Calculations on In1 P7 Sc4 Y2 [R-3m, rhombohedral] (pressure: 4.5 GPa) with PET-OMAD-S (machine-learned potential) yield a cell volume per atom of 18.7 Å^3/atom.
Calculations on Ag3 Cu2 La6 Zn1 [I4mm, tetragonal] with DFT (PBEsol) yield a cell volume per atom of 25.1 Å^3/atom.
With DFT (PBEsol), we obtain for Cd1 Hg1 Te4 Zn2 [I-4, tetragonal] a cell volume per atom of 31.0 Å^3/atom.
With HSE06+D3, we obtain for C4H6N6O3 [C2/c, monoclinic] ((001) biaxial strain, ε = -2.4%) a cell volume per atom of 9.6 Å^3/atom. As measured, unstrained C4H6N6O3 (C2/c) has a volume of 9.76 Å³/atom (100 K, diffraction).
Calculations on Be1 Se2 Zn1 [Cm, monoclinic] (+0.8% [010] uniaxial strain) with HSE06 hybrid DFT yield a cell volume per atom of 20.0 Å^3/atom.
Calculations on Cr7 Mo1 [I4/mmm, tetragonal] (pressure: 6 GPa) with HSE06 hybrid DFT yield a cell volume per atom of 11.5 Å^3/atom.
With r²SCAN+D3(BJ)-ATM, we obtain for ordered GaSe0.75S0.25 [Pm, monoclinic] a cell volume per atom of 24.0 Å^3/atom.
With r2SCAN meta-GGA, we obtain for Ca4 S1 Sb2 [I-42d, tetragonal] a cell volume per atom of 28.5 Å^3/atom.